Calculated properties

With PET-OMat-S (machine-learned potential), we obtain for orthorhombic Hf1 Si4 Ti1 in Amm2, #38 (+1.2% axial strain in the [100] direction) a volume of 15.5 Å³/atom.
Calculations on orthorhombic Al4 As1 Sb3 in Amm2, #38 ((001) in-plane biaxial strain of +1.6%) with GLLB-SC yield a calculated smallest direct gap of 0.988 eV.
Calculations on orthorhombic Co1 Mn1 Sn1 Y6 in Immm, #71 with GGA-PBE yield a net moment of 0.12 μB/atom.
With SevenNet-l3i5 (machine-learned potential), we obtain for SnSiO4 in Cmmm an energy of formation of -2.00 eV/atom.
With GGA-PBEsol, we obtain for monoclinic Al1 In1 N4 Sc2 in C2/m, #12 (+0.8% axial strain in the [100] direction) (remark: without LO-TO splitting) a top optical phonon of 646 cm-1.
With GGA-PBEsol, we obtain for monoclinic Cd4 Mg3 Se1 Te6 in Cm, #8 a mean electron mass of 0.12 m_e.
Calculations on wurtzite InN with HSE yield a calculated band gap of 0.61 eV. When it is measured, the band gap is 0.7 eV (wurtzite, 298 K, approximate).
With GGA-PBE, we obtain for cubic Ag1 Sn2 in Fm-3m, #225 (remark: doubtful) a density of states within about 0.2 eV of the Fermi level of 0.565 states/eV per atom and a mean Fermi velocity of 9.952 10⁵ m/s.
Calculations on orthorhombic Co1 Cu2 S4 Sn1 in Fmm2, #42 ((001) in-plane biaxial strain of +2%) with GGA-PBEsol yield a volume of 18.8 Å³/atom. As measured, unstrained Co1 Cu2 S4 Sn1 (I-42m) has a volume of 19.63 Å³/atom (diffraction).
Calculations on tetragonal Co3 Pt2 Si10 in I4/mmm, #139 with PET-OMat-S (machine-learned potential) yield a lowest optical phonon at the zone centre (negative if imaginary) of 55.91 cm⁻¹.
With GGA-PBEsol, we obtain for monoclinic Al2 As5 Ga2 In1 in Cm, #8 (-2% axial strain in the [010] direction) a volume of 24.1 Å³/atom.
Calculations on Mg2CuZnO4 in P4/mmm (on the lattice of Mg2CdZnO4) with r²SCAN+rVV10 yield a density of states within about 0.2 eV of the Fermi level of 0.201 states/eV per atom and a largest spin moment on one atom of 0.135 μB.
With PBE+U, we obtain for orthorhombic Ge1 Na1 O4 V1 in Pnma, #62 a net moment of 0.00 μB/atom.
With GGA-PBE, we obtain for trigonal Al1 As3 Ga1 In1 in P3m1, #156 (remark: doubtful) an elastic constant C44 of 29.67 GPa, a Poisson's ratio (Hill average) of 0.261, a Vickers hardness (empirical estimate) of 4.745 GPa, a longitudinal speed of sound in a polycrystal of 4.552 km/s, a transverse speed of sound in a polycrystal of 2.589 km/s and an elastic Debye temperature of 290.1 K.
With r²SCAN+D3(BJ), we obtain for trigonal In4 S1 Se3 in P3m1, #156 ([11-20], [0001] shear strain component = +2.25%) a calculated smallest direct gap of 0.939 eV.
Calculations on rhombohedral As1 Ca3 O8 P1 in R3m, #160 with r²SCAN+rVV10 yield a calculated band gap of 5.11 eV.